Computed values

[LAK] Al2GaN7Sc4 (I4mm, #107): hole effective mass (harmonic mean over directions) = 0.392 m_0
[TASK] TiSiO4 (Cmmm), +2% uniaxial strain along [001], other dimensions held: calculated band gap = 1.9 eV
[DFT (PBEsol)] AlO4Ti2 (Fd-3m, #227), at a pressure of 12 GPa: lattice constant a = 8.137 Å, density = 4.604 g cm⁻³, average nearest-neighbor distance = 1.825 Å, smallest first-neighbour distance of aluminum = 1.736 Å, maximum first-shell bond length around aluminum = 1.736 Å, relative change in volume ΔV/V0 = -4.719 %
[HSE06 hybrid DFT] PbSe, sheet: calculated band gap = 1.7 eV
[B3LYP] Al3InN4 (Cm, #8): calculated band gap = 4.0 eV
[PET-MAD-S 1.6 (machine-learned potential)] half-Heusler CuMgSb (remark: without LO-TO splitting): top zone-centre optical mode = 212 cm-1
[GFN1-xTB (tight binding)] Al3InP4 (P3m1, #156), +3% (11-20) biaxial strain, out-of-plane dimension fixed: strain energy = 19.84 meV atom⁻¹, half-trace of the in-plane stress tensor (compression negative) = 4.365 GPa
[optB88-vdW] CoIr2Ni5Si8 (Pm, #6), (001) plane strained biaxially by +4.5%: electronic DOS in a window of about ±0.4 eV centered on the Fermi energy = 0.351 states/eV per atom
[r2SCAN meta-GGA] L12 TaRh3 (Pm-3m): elastic constant C44 = 202.8 GPa, Poisson's ratio from the Hill-averaged bulk and shear moduli = 0.259, longitudinal sound speed in the polycrystalline material = 5.987 km/s, transverse elastic wave velocity in the polycrystal = 3.413 km/s, ΘD (elastic) = 463.9 K
[PBE+U] C2Fe14Gd2Zn3 (C2/m, #12): magnetization M = 0.6 μB per atom
[DFT (PBE)] BCrCu2W3 (Fd-3m, #227): maximum spin magnetic moment on a single atom = 0.590 μ_B
[DFT (PBEsol)] MgSn3 (P63/mmc, #194) (remark: doubtful: the k-mesh, or the interpolation on it, may be too coarse): electronic DOS in a window of about ±0.2 eV centered on the Fermi energy = 0.541 states/eV per atom
[DFT (PBEsol)] Al2AsP (R3m, #160): energy relative to the P-4m2 ordering = 1.456 meV atom⁻¹
[MACE-MPA-0 (machine-learned potential)] As2GaLi3Mo2O14 (P-1, #2): lowest q = 0 optical phonon frequency ν_opt (minus sign if imaginary) = 69.30 cm-1
[DFT (PBE)] BiO3Sc (P63/mmc, #194): volume = 16 Å3/atom; vs experiment: BiO3Sc (C2): volume 13.73 Å³/atom (diffraction)
[DFT (PBEsol)] CoFe2Ni (Pmma, #51), +3% (010) biaxial strain, out-of-plane dimension fixed: magnetization M = 1.9 μB per atom